Al5P4As (I-4), -1.2% uniaxial strain along [001]
functional: HSE06@PBE
computed bandgap: 2.15 eV

SnSi4C5 (Imm2)
functional: MS2
electron effective mass: 0.29 m_e

CsBrF6 (R-3)
functional: PBEsol
lowest zone-centre optic mode frequency (negative when imaginary): 43.19 cm^-1
one-third of the trace of the high-frequency dielectric tensor: 2.400
direction-averaged n(0): 1.549
birefringence Δn (n_e − n_o): 0.022

LuNi2Si2 (I4/mmm), -3% biaxial strain in the (001) plane
functional: optB88-vdW
atomic volume: 14.1 Å3/atom

ZnGaAlO4 (Imma), -0.5% biaxial strain in the (001) plane
functional: PBEsol
atomic volume: 9.9 Å3/atom

Hf3Ti5N8 (P2/m)
functional: r2SCAN
electronic DOS in a window of about ±0.4 eV centered on the Fermi energy: 0.387 states/eV per atom

rock-salt NaCl (Fm-3m)
functional: CHGNet 0.3.0 (machine-learned potential)
remark: without LO-TO splitting
ω_max(Γ): 108 cm^-1
experimental value: NaCl (Fm-3m): highest zone-centre phonon = 164 cm⁻¹ (film, far-infrared transmission)

MoTe2, sheet
functional: HSE06@PBE
electron affinity χ: 3.44 eV

hcp Ru (P63/mmc), +1.5% biaxial strain in the (10-10) plane
functional: r2SCAN
atomic volume: 13.8 Å3/atom
experimental value: unstrained Ru (P63/mmc): volume = 13.55 Å³/atom (diffraction)

SiGe (P3m1), +2% biaxial strain in the (10-10) plane
functional: r2SCAN
directionally averaged hole effective mass (harmonic mean): 0.126 m_e
E(ε) − E(0): 9.986 meV atom⁻¹
average in-plane stress (σ_xx + σ_yy)/2 (tensile > 0): 3.627 GPa

NaLaTa2O6 (P4/mmm), +2% biaxial strain in the (110) plane, other dimensions held
functional: PBEsol
electronic DOS in a window of about ±0.2 eV centered on the Fermi energy: 0.288 states/eV per atom
E(ε) − E(0): 13.66 meV atom⁻¹
average in-plane stress (σ_xx + σ_yy)/2 (tensile > 0): 8.518 GPa

Zn2SnGeO6 (R3), -0.8% biaxial strain in the (10-10) plane
functional: PBEsol
remark: doubtful
directionally averaged hole effective mass (harmonic mean): 2.695 m_e

VNbSe4 (P-6m2), +1.6% biaxial strain in the (0001) plane
functional: r2SCAN
net magnetization: 0.16 Bohr magnetons per atom

Mn (Fm-3m)
functional: PBEsol
c44: 187.6 GPa
Poisson's ratio (Voigt–Reuss–Hill average): 0.306
isotropic aggregate V_P: 7.500 km s⁻¹
transverse sound velocity v_t of the polycrystalline aggregate: 3.964 km s⁻¹
Θ_D (elastic): 605.3 K
experimental value: Mn (A12, I-43m): longitudinal speed of sound = 5560 m/s; Mn (complex cubic, I-43m): transverse speed of sound = 3332 m/s (polycrystal); Mn (cubic): Debye temperature = 400 K; Mn (α, complex cubic, I-43m): Poisson's ratio = 0.24

Rb2PdC2 (P-3m1)
functional: rSCAN
electron effective mass: 0.45 m_e

KCdSb (P4/nmm), +0.75% uniaxial strain along [110]
functional: SevenNet-0+D3(BJ) (machine-learned potential)
E(ε) − E(0): 0.101 meV atom⁻¹
uniaxial stress (tension positive): 0.139 GPa